Calculated properties

formula & space group & case & experiment & method & remark & Néel temperature by the fit to orders in HSE06 [K] \\
\hline
LiMnAs & P4/nmm & - & Néel temperature = 374 K & HSE06 fit to orders, Monte Carlo & classical, and 448 K with the quantum factor & 320 \\
CaRu$_{2}$O$_{6}$ & P$\bar{3}$1m & - & - & HSE06 fit to orders, Monte Carlo & classical, and 304 K with the quantum factor & 182 \\
SrLaFeWO$_{6}$ & P2$_{1}$/m & couplings: orders-hse06, transition: Néel, kelvin: 300 & - & HSE06 fit to orders, Monte Carlo & classical, and 269 K with the quantum factor & 113 \\
Cu$_{2}$NiO$_{3}$ & C2/m & - & - & HSE06 fit to orders, Monte Carlo & classical, and 643 K with the quantum factor & 239 \\
BaMgFe4O8 & P-31m & transition: Néel & - & HSE06 fit to orders, Monte Carlo & - & 648 \\
orthorhombic perovskite CaMnO$_{3}$ & - & transition: Néel & Néel temperature = 122 K & HSE06 fit to orders, Monte Carlo & - & 65 \\
NiFe$_{3}$O$_{5}$F & P2$_{1}$ & transition: Néel & - & HSE06 fit to orders, Monte Carlo & - & 646 \\
CrF$_{3}$ & Imma & transition: Néel & CrF3 (VF3 type, R-3c): Néel temperature = 69.8 K (canted antiferromagnet) & HSE06 fit to orders, Monte Carlo & - & 62 \\
SrNdCrRuO$_{6}$ & P2$_{1}$ & transition: Néel & - & HSE06 fit to orders, Monte Carlo & - & 232 \\
Sr3Fe2O5 & Cmmm & - & - & HSE06 fit to orders, Monte Carlo & classical, and 306 K with the quantum factor & 204 \\
SrCrSb & P4/nmm & couplings: orders-hse06, transition: Néel, kelvin: 300 & - & HSE06 fit to orders, Monte Carlo & classical, and 799 K with the quantum factor & 571 \\